Computed values

Task: estimate the HSE06 hybrid DFT result for Ag2Ca2Ge2La (R-3m).
Answer: computed band gap 0.00 eV

Q: What does HSE06 hybrid DFT give for the (111) surface of L12 PtNi3 (Pm-3m) (8.3 Å film)?
A: The computed band gap is 0.00 eV.

Task: estimate the DFT (PBEsol) result for the (101) surface plane of AuCuPd4 (P4/mmm) (10.7 Å thick).
Answer: computed band gap 0.00 eV

Q: What does DFT-LDA give for the (100) surface of Tl2PtCl5Br (I4mm) (10.4 Å film)?
A: The computed band gap is 1.51 eV.

Task: estimate the HSE06 hybrid DFT result for the (110) surface plane of Ag2ScY3 (P4/mmm) (7.5 Å thick).
Answer: computed band gap 0.00 eV

Task: estimate the HSEsol result for the (110) surface plane of O4TiZr (I41md) (7.1 Å thick).
Answer: computed band gap 4.27 eV
In experiments on bulk O4TiZr (alloy, Pbcn), the band gap is 3.65 eV (diffuse reflectance at room temperature).

Q: What does DD-r2SCANH give for Br6CsPb2Rb (P4/mmm)?
A: The computed band gap is 3.08 eV.

Task: estimate the mBEEF result for AlN2Ti (P3m1).
Answer: computed band gap 0.00 eV

Q: What does HSE06 hybrid DFT give for the (001) surface plane of GeTe2 (C2/c) (17.2 Å thick)?
A: The computed band gap is 0.94 eV.
In the lab, GeTe2 (phase not stated) shows an optical gap of 0.81 eV (film, annealed at 120 °C, partly crystallised, Tauc plot).

Q: What does WC give for SrAgAl3Ga3 (P4mm)?
A: The computed band gap is 0.00 eV.

Task: estimate the HSE06 hybrid DFT result for Cu2MnZn6 (C2/m) (remark: not the ground state).
Answer: computed band gap 0.00 eV

Q: What does HSE06+D3 give for a two-dimensional structure of Ga2Mg2S5 (P-3m1) (1 ML)?
A: The computed band gap is 2.57 eV.

Q: What does HSE06 hybrid DFT give for Fr3YLu2S6 (C2/m)?
A: The computed band gap is 3.00 eV.

Task: estimate the r2SCAN+rVV10 result for Au6Cu5In (P2/m).
Answer: computed band gap 0.00 eV

Task: estimate the r2SCAN meta-GGA result for the (110) surface plane of Ag7Cu3 (P4/mmm) (6.0 Å thick).
Answer: computed band gap 0.00 eV

Q: What does HSEsol give for AsCs2Na (P63/mmc)?
A: The computed band gap is 0.69 eV.

Q: What does HSE06 hybrid DFT give for the (001) surface of Ir2NiGe4 (C2/m) (11.1 Å film)?
A: The computed band gap is 0.00 eV.

Q: What does DFT (PBEsol) give for Pt8Ti (I4/mmm)?
A: The computed band gap is 0.00 eV.

Q: What does HSE06+D3 give for a sheet of In4S2Se3Te (Pm) (2 layers)?
A: The computed band gap is 0.47 eV.

Task: estimate the HSE06 hybrid DFT result for a (110) surface slab of MgScZr2 (roughly 9 Å in thickness, outermost Mg sites occupied by Cd).
Answer: computed band gap 0.00 eV

Q: What does HSE12s give for the (100) surface of TaW5 (C2/m) (4.8 Å film)?
A: The computed band gap is 0.00 eV.

Task: estimate the r2SCAN meta-GGA result for SrMgCu2Zn2 (P-3m1).
Answer: computed band gap 0.00 eV

Task: estimate the HISS result for the (110) surface plane of CuHfPd (I4mm) (9.5 Å thick).
Answer: computed band gap 0.00 eV

Q: What does DFT (PBEsol) give for the (11-20) surface of NiBiTe (P3m1) (12.0 Å film)?
A: The computed band gap is 0.00 eV.

Task: estimate the HSE06 hybrid DFT result for the (001) surface of MoSn2O6 (P42/mnm) (4.9 Å film) (remark: doubtful).
Answer: computed band gap 0.35 eV

Q: What does r2SCAN+D3(BJ) give for Hf2Te6V (C2/m)?
A: The computed band gap is 0.00 eV.

Q: What does r2SCAN meta-GGA give for the (010) surface plane of NpPt (Cmcm) (15.4 Å thick)?
A: The computed band gap is 0.00 eV.

Q: What does HSEsol give for the (11-20) surface plane of Pd3Pt (P-6m2) (5.5 Å thick)?
A: The computed band gap is 0.00 eV.

Task: estimate the HSE06 hybrid DFT result for the (010) surface of BaNiF4 (Cmc21) (14.4 Å film).
Answer: computed band gap 5.37 eV

Task: estimate the HSE12s result for As2Mo3P6W (Cm).
Answer: computed band gap 0.00 eV

Q: What does HISS give for Se4TaW (Pmma)?
A: The computed band gap is 0.00 eV.

Q: What does sX-LDA give for a sheet of InSb5Se4Te5 (Cm) (2 layers)?
A: The computed band gap is 0.56 eV.